Computed values

We ran HISS on NbPt2 (Immm) (+3% uniaxial strain along [010]) and found that its DOS near EF (about ±0.2 eV) is 0.391 states/eV per atom, its avg. Fermi velocity vF is 8.405 10⁵ m/s, its ΔE vs. the undeformed cell is 10.38 meV/atom and its uniaxial stress σ (positive in tension) is 7.438 GPa. We ran SevenNet-0 (machine-learned potential) on LaZrCo2Ge2 (P-3m1) and found that its V/N is 18.4 Å3/atom. We ran rVV10 on Pt2Te2Cl3F (P1) and found that its bulk modulus K is 26 GPa. We ran GGA-PBEsol on Hf2OSe (P63/mmc) and found that its min. optical phonon freq. at Γ (imag. as negative) is 55.09 1/cm. We ran PET-OMAD-S (machine-learned potential) on Ca2PdAu (Fm-3m) (remark: without LO-TO splitting) and found that its highest-frequency Γ mode without LO–TO splitting is 212 1/cm. We ran MEAM (force field) on Ti3Pd5 (P4/mmm) (-1.5% biaxial strain in the (001) plane) and found that its ΔE vs. the undeformed cell is 3.134 meV/atom and its average in-plane normal stress (+ tensile, − compressive) is -2.145 GPa. We ran r2SCAN+SOC on ZrTiPd (P4/mmm) and found that its V/N is 18.0 Å3/atom. When unstrained BiVO4 (I41/amd) is measured, the volume is 14.63 Å³/atom (diffraction). When tetragonal zircon bismuth vanadate (I41/amd) (+1.5% uniaxial strain along [001]) is calculated with r2SCAN meta-GGA, the V/N is 14.4 Å3/atom. We ran HSE03 on AgCuAl6 (Fm-3m) and found that its V/N is 16.0 Å3/atom. We ran DFT-LDA on Ca3SnPb2Te6 (C2/m) and found that its formation energy from the elements is -1.04 eV atom⁻¹. When Ge0.8Si0.2 (diamond, random alloy, Fd-3m) is measured, the band gap is 0.85 eV (300 K). When Ge4Si (I4/mmm) is calculated with SCAN+rVV10, the calculated bandgap is 0.00 eV. When RbNa2CuS2 (I4/mmm) is calculated with optB88-vdW, the formation energy from the elements is -1.05 eV atom⁻¹. When SrCaAuP (F-43m) is calculated with HSE06 hybrid DFT, the V/N is 24.9 Å3/atom. When InGaB2N4 (I-42m) (+0.8% biaxial strain in the (110) plane) is calculated with HSE06 hybrid DFT, the calculated smallest direct gap is 3.142 eV. We ran r2SCAN meta-GGA on BaBi2ZrO6 (R-3) (at 4.5 GPa) and found that its volumetric change is -6.058 %. When Sr2TeBr2 (C2/m) is calculated with HSE06+D3(BJ), the V/N is 35.1 Å3/atom.